Computed values

Measurements on unstrained Se (hexagonal selenium, P3121) find a band gap of 1.8 eV (quoted experimental value).
Q: What does LDA (VWN) give for trigonal Se [P3121] (+2% uniaxial strain along [0001])?
A: The calculated band gap is 0.57 eV.